| formula | symmetry | case | theory | volume [Å³/atom] | experimental value |
|---|---|---|---|---|---|
| RhSbO₄ | Cmmm, #65 | - | DFT (LDA) | 10.9 | - |
| Mn2FeZn | P4/mmm | - | DFT-PBEsol | 11.7 | - |
| Sn₂Ir₂Cd | P3̄m1, #164 | - | OFR2 | 19.2 | - |
| Sr2RuAgSi2 | P-4m2 | - | DFT-PBEsol | 23.5 | - |
| baddeleyite TiO₂ | - | - | DFT-r2SCAN | 9.7 | volume = 8.68 Å³/atom (diffraction) |
| ZnLaGe | P4/nmm, #129 | - | revTPSS | 22.9 | - |
| CrSiTe₃ | R3̄, #148 | - | r2SCAN+D3(BJ) | 27.7 | - |
| SnCsCl₃ | Pnma, #62 | - | DFT-r2SCAN | 32.5 | SnCsCl3 (Pm-3m): volume = 33.35 Å³/atom (diffraction) |
| PbSi₄C | Imm2, #44 | [010] axis strained uniaxially by -1.2% | DFT (LDA) | 18.6 | - |
| BaSi2 | P63/mmc | - | DFT-r2SCAN | 25.3 | BaSi2 (P-3m1): volume = 25.20 Å³/atom (diffraction) |
| Zn₅CaS₄Se₂ | P3m1, #156 | - | DFT-PBEsol | 21.7 | - |
| CuRuBaGe₂ | I4̄m2, #119 | - | DFT-r2SCAN | 21.4 | - |